Simulation summary

[r2SCAN] double perovskite Ca2FeOsO6, (010) surface, 5.5 Å thick film: mean distance to the nearest neighbour = 1.957 Å, distance between the film's outermost nuclei = 4.826 Å, shortest distance between two atoms = 1.796 Å
[PET-MAD-S 1.6 (machine-learned potential)] Cu3Au-type VIr3, Ti(V), 1 in every 8 substituted: substitution energy = -1.2 eV
[PET-MAD-S 1.6 (machine-learned potential)] LaAlS3 in No. 167: volume = 21 Å³ per atom
[PBEsol] NbRh in No. 123, Ti(Nb), 1 in every 16 substituted: density of states within about 0.4 eV of the Fermi level = 0.862 states/eV per atom
[PET-OMat-S (machine-learned potential)] CuBS2 in I-42d, Pt substituting for Cu, 1 in 8: substitution energy = 1.5 eV
[MACE-MPA-0 (machine-learned potential)] Ga2AlAsTe3 in No. 8: shear modulus (Hill average) = 19.62 GPa, Young's modulus (Hill average) = 49.78 GPa, Poisson's ratio (Hill average) = 0.268, longitudinal speed of sound in a polycrystal = 3.528 km/s, transverse speed of sound in a polycrystal = 1.986 km/s, elastic Debye temperature = 212.3 K
[r2SCAN] TaP in No. 109: lattice constant a = 3.321 Å, lattice constant c = 11.41 Å [measured: a = 3.317, c = 11.33 Å]
[r2SCAN] Pd2NiAu3Sn6 in No. 12: energy of formation = -0.3 eV per atom
[HSE06] CrMn3S6 in No. 148, neutral F(i), cell size N_atoms = 30: density of states within about 0.4 eV of the Fermi level = 0.245 states/eV per atom, spin polarisation near the Fermi level = 93.83 %, net spin moment of the cell = 26 μB, largest spin moment on one atom = 3.878 μB
[PBEsol] In2AlSb3 in No. 8, (010) surface, 8.6 Å thick film: work function = 4.4 eV
[rev-vdW-DF2] NbSe2Cl2 in No. 2, isolated sheet, number of layers: 1: ionization potential = 5.4 eV
[r2SCAN] B2 IrAl in No. 221, Au(Al), 1 in every 16 substituted: density of states within about 0.4 eV of the Fermi level = 0.174 states/eV per atom
[r2SCAN] Mg4MnSTe4 in No. 82, (100) surface, 9.8 Å thick film: net moment = 0.5 μB per atom
[rev-vdW-DF2] ZrMo3S8 in No. 187, In(Mo) (site 2 of 2), 1 in every 9 substituted: density of states within about 0.4 eV of the Fermi level = 0.277 states/eV per atom
[PBEsol] KCuFCl2 in No. 140, (100) surface, 7.0 Å thick film: surface energy = 0.2 J/m²
[WC] Ba2Rh in No. 164, neutral V(Rh) (site 2 of 2), 36-atom cell, Ba-rich growth conditions (remark: doubtful: it includes the strain energy of another functional's geometry): defect formation energy = -0.4 eV